compound, symmetry, system, theory, remark, result, measured
TaNbO5, #107, -, LDA, -, calculated electronic band gap 1.20 eV, -
stishovite (SiO2), #136, -, PBEsol, doubtful: it includes the strain energy of another functional's geometry, relative energy vs. the C2 polymorph 12.25 meV atom⁻¹, -
full-Heusler MnCo2Ga, -, -, PBE, -, atomic volume 11.7 Å³ per atom, -
ZrTiSi4, #12, -, r²SCAN, -, atomic volume 15.5 Å³ per atom, -
RbAu, #221, under biaxial strain of -4.5% in the (001) plane, MACE-MPA-0 (machine-learned potential), -, atomic volume 34.4 Å³ per atom, unstrained RbAu (Pm-3m): volume = 34.64 Å³/atom (diffraction)
Sn2SeTe, Cm, +1.5% uniaxial strain along [001], rSCAN, -, atomic volume 30.7 Å³ per atom, -
RuCoSi4, #166, at 10 GPa, SCAN, -, average DOS within approximately ±0.2 eV of the Fermi level 0.312 states/eV per atom, -
carobbiite (KF), -, -1% [001] uniaxial strain, PBE+D3(BJ), -, softest optical mode frequency at q = 0 (negative if unstable) 179.5 cm-1; average high-frequency dielectric constant 1.989; mean long-wavelength refractive index 1.410; birefringence (ne − no) 0.000, "unstrained KF (Fm-3m): electronic permittivity = 1.85 (square of refractive index); unstrained KF (NaCl type, Fm-3m): refractive index = 1.361 (at 589 nm, 291 K)"
B4As3Sb, Cm, -2% biaxial strain in the (001) plane, PBEsol, -, atomic volume 14.2 Å³ per atom, -
ZrSn2N4, #6, -, PBEsol, -, calculated electronic band gap 0.75 eV, -
Cu2InAlO4, #164, -, PBEsol, -, G_VRH 47.97 GPa; Young's modulus E in the Hill approximation 130.2 GPa; C11 199.3 GPa; C12 85.74 GPa; C13 111.3 GPa, -
Sr2SnTiO6, #87, under biaxial strain of -1.5% in the (100) plane, PBEsol, -, total (electronic + ionic) dielectric constant 29.1, -